Calculated properties

Within DFT-PBEsol, O substituting for N (site 2 of 2) in Hf2TiN3 (space group C2/m) (1 in 15) is found to have a N(E) within ~0.4 eV of EF of 0.387 states/eV per atom.
Within DFT-PBEsol, the (112̄0) face of BeCdSSe (space group R3m) (3.9 Å thick) is found to have an ionization energy of 6.29 eV.
A neutral Ti-on-Nb antisite in TiNbO4 (space group P-421m) (24-atom cell, from the pure elements) was studied in RPBE (remark: doubtful: it includes the strain energy of another functional's geometry), where its defect formation enthalpy ΔHf equals -1.72 eV.
A neutral native Hf interstitial (Hfᵢ) in hafnium oxide (space group P4₂/nmc) (+2.25% biaxial (001) strain, 24-atom supercell, Hf-rich conditions) was studied in DFT-r2SCAN (remark: doubtful: it includes the strain energy of another functional's geometry), where its defect formation enthalpy ΔHf equals 4.95 eV.
Within PET-MAD-S 1.6 (machine-learned potential), InGaC₃N₆ (space group R3c) is found to have a ΔHf of -0.11 eV/atom.
Ag5PS4Cl2 (space group Amm2) was studied in DFT-r2SCAN, where its volume equals 21.5 Å³ per atom. When it is measured, the volume is 21.53 Å³/atom (diffraction).
The (110) face of B2 CoFe (space group Pm3̄m) (4.0 Å thick) was studied in DFT-PBEsol, where its WF equals 4.88 eV.
The (0001) face of quartz-type germanium dioxide (5.7 Å thick) was studied in DFT-r2SCAN, where its E_vac − E_CBM equals 5.80 eV.
Within DFT-PBEsol, ZrCuSiP (space group P4/nmm) is found to have a calculated bandgap energy of 0.00 eV.
Within DFT-PBE, a neutral In vacancy (next to 2 N and 2 P) in In3AlNP3 (space group Amm2) (32-atom cell) (remark: doubtful: the moment doesn't fit the electron count, so bands are partly filled on this k-mesh) is found to have a M_tot per cell of 1.389 μB and a highest spin magnetic moment among all atomic sites of 0.437 μB.
The (112̄0) face of In₂Bi (space group P6̄m2) (8.1 Å thick) was studied in DFT-PBEsol, where its surface energy γ equals 0.40 J/m2.
Within r2SCAN+D3(BJ), Mg₃Zn₃Al₄N₈ (space group C2) is found to have a calculated bandgap energy of 2.44 eV.
SiGeN₂O (space group P2₁) was studied in DFT-PBEsol, where its formation energy referenced to the Cmc21 phases of Si₂N₂O and Ge₂N₂O equals 2.538 meV/atom.
Within DFT-PBE, the (100) face of white tin (tin) (14.8 Å thick) is found to have a WF of 4.12 eV. As measured, it has a work function of 4.4 eV ((100) face).
Within optB86b-vdW, the (100) face of Zr₆CN₅ (space group C2/m) (4.9 Å thick) (remark: doubtful: the k-mesh, or the interpolation on it, may be too coarse) is found to have a N(E) within ~0.2 eV of EF of 0.518 states/eV per atom.
Al-site Si (Si(Al)) (site 3 of 4) in CuAl₇ (space group C2/m) (3.57% Si doping, in-plane biaxial strain of -3.6%, (001) orientation (pseudocubic {111})) was studied in DFT-PBEsol, where its N(E) within ~0.4 eV of EF equals 0.356 states/eV per atom.
niobium nitride (space group I4₁md) was studied in DFT-r2SCAN, where its modulus of rigidity (Hill average) equals 244.8 GPa, its VRH Young's modulus equals 589.2 GPa, its C11 equals 726.4 GPa, its C12 equals 150.9 GPa, its C13 equals 146.4 GPa and its C33 equals 645.3 GPa. Experiment gives NbN (hexagonal epsilon, P63/mmc) a Young's modulus of 510 GPa (ceramic, 300 K, ultrasonic measurements). Experiment gives NbN (hexagonal epsilon-NbN, P63/mmc) a shear modulus of 200.5 GPa (ceramic, 300 K, ultrasonic interferometry).
Within DFT-r2SCAN, Al-site Cd (Cd(Al)) in NiAl₂ (space group P3̄m1) (x_Cd = 5.56%) is found to have a N(E) within ~0.4 eV of EF of 0.412 states/eV per atom.
Mg8ZnCdO10 (space group C2/m) was studied in WC (remark: doubtful: it includes the strain energy of another functional's geometry), where its formation energy referenced to the Immm phases of Mg₄ZnO₅ and Mg₄CdO₅ equals 1.793 meV/atom.
Within EAM (force field), the (010) face of W₃Mo₂ (space group Fmmm) (9.0 Å thick) is found to have a surface energy γ of 2.40 J/m2.
The (11-20) surface of InGaZnO4 (space group R3m) (8.2 Å film) was studied in DFT (LDA), where its surface energy γ equals 1.32 J/m2.
The (112̄0) face of Sn₂SSe (space group R3̄m) (4.1 Å thick) was studied in optB86b-vdW, where its ionization energy equals 4.96 eV.
NiCu₄ (space group C2/m) was studied in MEAM (force field) (remark: without LO-TO splitting), where its maximum zone-center phonon frequency (no LO-TO splitting) equals 249 cm⁻¹.
The (110) face of zinc-blende SiGe (space group F4̄3m) (H-capped slab of thickness 21.8 Å) was studied in optB86b-vdW, where its E_vac − E_CBM equals 3.77 eV.